crystal  symmetry  system  method  remark  volume [Å³ per atom]  measured
tetragonal ScHfZr2N  P4/mmm, No. 123  -  mBEEF  -  18.5  -
trigonal Al4N3P  P3m1, No. 156  at 12 GPa  r²SCAN  -  11.7  -
tetragonal Sc3WZn2  P4/mmm, No. 123  -  HSE  doubtful: it relaxed to a cell whose proportions differ from the given one's by over 8%  18.7  -
orthorhombic nickel ditelluride  Pnnm, No. 58  -  r2SCAN+rVV10  -  22.4  NiTe2 (P-3m1): volume = 22.94 Å³/atom (diffraction)
orthorhombic Y2Mn4SnSi3  Amm2, No. 38  -  r²SCAN  -  17.1  -
AlB3N3As  R3m  -  HSE  -  8.9  -
Ga2Al3As3Sb2  Imm2  -1.5% biaxial strain in the (001) plane  MACE-MPA-0+D3(BJ) (machine-learned potential)  -  24.7  -
tetragonal Ca2CuN2  I4/mmm, No. 139  -  GGA-PBEsol  -  15.0  -
Zr2InAs  R3m  -  PET-OMAD-S (machine-learned potential)  -  21.8  -
tetragonal AgIn2AsSe2  I-4m2, No. 119  -  optB88-vdW  -  29.6  -
Mg3ZnSe4  I-42m  -  PET-MAD-S 1.6+D3(BJ) (machine-learned potential)  -  25.0  -
trigonal SnGe  P3m1, No. 156  -  AM05  -  28.9  -